lead metasilicate [Pmmn, orthorhombic] by rev-vdW-DF2 => formation energy -1.95 eV per atom [experiment: PbSiO3 (phase not stated): formation enthalpy -1145.7 kJ/mol (298 K)]
C6H6N2OS2 [P2_1, monoclinic], under an applied pressure of 1 GPa by r2SCAN+D3(BJ) => lowest optical phonon at the zone centre (negative if imaginary) 59.08 cm⁻¹
In3Al2As2Sb3 [Cm], +2% biaxial strain in the (001) plane by AM05 (remark: doubtful: the gap is so narrow that the bands may be crossed or inverted) => calculated band gap 0.10 eV
ordered W0.5Mo0.5CrC [Pm, monoclinic] by HSE06 (remark: without LO-TO splitting) => highest zone-center phonon frequency 787 cm⁻¹
ClO4Sb2Sc [P4/mmm, tetragonal] by HSE12 => calculated band gap 2.19 eV
Al4Au2Pd [R-3m, rhombohedral] by vdW-DF-C09 => formation energy -0.41 eV per atom
La3CuGeS7 [P63] by r2SCAN => mean electron effective mass 0.87 electron masses
O8S2Sn [C2/m, monoclinic], under an applied pressure of 3 GPa by LDA => mean electron effective mass 0.74 electron masses
Ge2HfO8Si [Pmmm, orthorhombic] by vdW-DF3-opt2 => calculated smallest direct gap 1.513 eV
CuGaO3SSr2 [P4/nmm, tetragonal], [001]–[110] shear strain: +1.8% by HSE06 => calculated smallest direct gap 2.040 eV, hole mass (harmonic mean over directions) 0.982 m_e, energy relative to the unstrained cell 0.902 meV/atom, shear stress 1.084 GPa [experiment: unstrained CuGaO3SSr2 (P4/nmm): band gap 2.43 eV (powder, diffuse reflectance)]
SrCrO2 [P4/mmm], +2% biaxial strain in the (100) plane by HSE06 => volume 14.1 Å³ per atom
Cu2Mn2NiO6 [R3, rhombohedral] by AM05 (remark: doubtful) => hole mass (harmonic mean over directions) 1.892 m_e
PbHgS2 [P4/mmm] by PBEsol => formation energy -0.29 eV per atom
FH7Lu8O8 [R3m, rhombohedral], under an applied pressure of 15 GPa by HSE06 => volume 10.8 Å³ per atom
GdPdAl [Pnma] by PBEsol+U => density of states within about 0.4 eV of the Fermi level 0.528 states/eV per atom, spin polarisation near the Fermi level 19.91 %, largest spin moment on one atom 6.957 μB
BaMgS2 [Pmmn, orthorhombic] by PBEsol => mean electron effective mass 0.49 electron masses